Crystal, Space group, Case, Functional, Remark, Result, experimental value
MgZnO₂ (100), Pna2₁, 11.3-Å-thick slab, HSE06, -, theoretical E_g (direct) 3.588 eV, "MgZnO2 (alloy, P63mc): band gap 4.5 eV (film)"
HfNb₂VC₄ (100), I4/mmm, 11.1-Å-thick slab, r2SCAN, -, work function Φ 3.66 eV, -
BaPd2P2, Cmme, "Pt substituting for Pd (4-fold site), 1 in 12", PBEsol, -, ΔE_sub 0.02 eV, -
Co₃PtCu₅, Fmm2, -, r2SCAN, doubtful, electronic density of states near the Fermi level (within about 0.4 eV) 0.680 states/eV per atom, -
Np2AsP, P4/mmm, -, LDA+SOC, -, electronic density of states near the Fermi level (within about 0.4 eV) 2.418 states/eV per atom; largest atomic spin magnetic moment 3.142 μ_B; magnitude of the largest atomic orbital magnetic moment 2.475 μ_B, -
KLaGeS₄, P2₁, "neutral point defect V_{Ge}, 28-atom simulation cell, with respect to the elemental phases", PET-OMat-S (machine-learned potential), -, defect formation enthalpy ΔH_f 3.32 eV, -
YbFe₂ (101̄0), P6₃/mmc, 8.6-Å-thick slab, PBEsol, doubtful, magnetization M 1.37 μB/atom, -
Mg₁₄GaSn, P6̄m2, "neutral point defect V_{Mg} (next to 12 Mg), 32-atom simulation cell, with respect to the elemental phases", r2SCAN, -, defect formation enthalpy ΔH_f 0.97 eV, -
ZnSiO3, Ibam, "Sn substituting for Zn, 1 in 8", HSE06, doubtful: it includes the strain energy of another functional's geometry, ΔE_sub 2.11 eV, -
RuRh₂Co₂, P3m1, "point defect Fe_{Co} (next to 12 Co), 25% Fe-doped", optB88-vdW, -, electronic density of states near the Fermi level (within about 0.4 eV) 1.400 states/eV per atom; spin polarisation of the electronic states near the Fermi level -8.62 %; M_tot per cell 7.138 μ_B; largest atomic spin magnetic moment 2.525 μ_B, -
Po₂S₃O, Pn3̄m, -, LDA, doubtful: it includes the strain energy of another functional's geometry, mixing energy relative to PoO₂ and PoS₂ in the Fm3̄m structure 253.5 meV/atom, -
Sc4CoAl3, P4/mmm, -, r2SCAN, -, lattice parameter along the a axis 3.284 Å; c-axis lattice parameter 13.66 Å, -
Pd7Au, Fm-3m, "Pt substituting for Pd (next to 2 Au and 10 Pd), 1 in 28", r2SCAN+rVV10, -, ΔE_sub 0.01 eV, -
Na5InO4, Pmmn, "(001) surface, 10.9 Å film", MACE-MPA-0 (machine-learned potential), -, specific surface energy 0.67 J m⁻², -
FeCr₂Se₄ (010), C2/m, 7.2-Å-thick slab, r2SCAN, -, work function Φ 5.16 eV, -
BeZnTe₂, P3m1, -, HSE06, -, theoretical maximum bandgap in the neighbourhood of the Fermi energy 2.525 eV; theoretical E_gap (HOMO-LUMO) 2.525 eV, -
Zr₃NbC₂N₂, P6̄m2, "neutral point defect V_{Zr} (next to 3 C and 3 N), 32-atom simulation cell, with respect to the elemental phases", BLYP, doubtful: it includes the strain energy of another functional's geometry, defect formation enthalpy ΔH_f 4.36 eV, -
Ca₄Cu, Cc, "point defect Ag_{Cu}, 1 in every 6 substituted", r2SCAN+rVV10, -, ΔE_sub -0.60 eV, -
Sr₃As₂, P3̄m1, -, PET-OMat-S (machine-learned potential), doubtful: it relaxed to a cell whose proportions differ from the given one's by over 8%, K_0 27 GPa, -
Pb3S2Se, Immm, -, PBEsol, -, enthalpy of formation -0.55 eV/atom, -
LiCu₃, R3̄m, -, SevenNet-l3i5 (machine-learned potential), -, Voigt–Reuss–Hill shear modulus 36.21 GPa; E_Hill 97.32 GPa; elastic stiffness coefficient c11 128.2 GPa; elastic stiffness coefficient c12 91.78 GPa; elastic stiffness coefficient c44 57.24 GPa; ν_VRH 0.344, -
Sb₂Se₂Te, R3m, "point defect S_{Se} (6-fold site), 1 in every 14 substituted", SevenNet-0+D3(BJ) (machine-learned potential), -, ΔE_sub -0.06 eV, -
NaMgSO₄F, C2/c, "neutral point defect V_{F}, 32 atoms per supercell", LDA, -, M_tot per cell 1 μ_B; largest atomic spin magnetic moment 0.296 μ_B, -
NbMoIr₄Al₂, P4/mmm, -, PET-MAD-S 1.6 (machine-learned potential), -, cell volume per atom 14.5 A^3/atom, -
SrCaO₆, C2, -, LDA, doubtful: it includes the strain energy of another functional's geometry, mixing energy relative to SrO₃ and CaO₃ in the Aea2 structure -0.334 meV/atom, -
Mn₂VPO₇, Cm, -, AM05, -, largest atomic spin magnetic moment 4.025 μ_B, -
Zn₂STe (112̄0), R3m, 4.0-Å-thick slab, WC, -, CBM depth below vacuum 2.89 eV, -
galena (PbS), Fm3̄m, -, r2SCAN, -, cell volume per atom 26.7 A^3/atom, "volume 25.91 Å³/atom (150 K, diffraction)"
KN3, R-3m, "(11-20) surface, 10.3 Å film", N12-SX, -, CBM depth below vacuum 1.00 eV, -
hexagonal ZnTiO₃, -, "point defect Re_{Zn}, 1 in every 8 substituted", r2SCAN, -, M_tot per cell 1 μ_B, -
In₇GaP₇As, Pm, "neutral point defect V_{In} (site 4 of 7), 32 atoms per supercell", r2SCAN, -, theoretical maximum bandgap in the neighbourhood of the Fermi energy 0.763 eV; theoretical E_gap (HOMO-LUMO) 0.000 eV, -
BiSb₂As₅Te₆, Pm, -, PBEsol, -, theoretical VBM–CBM gap 0.00 eV, -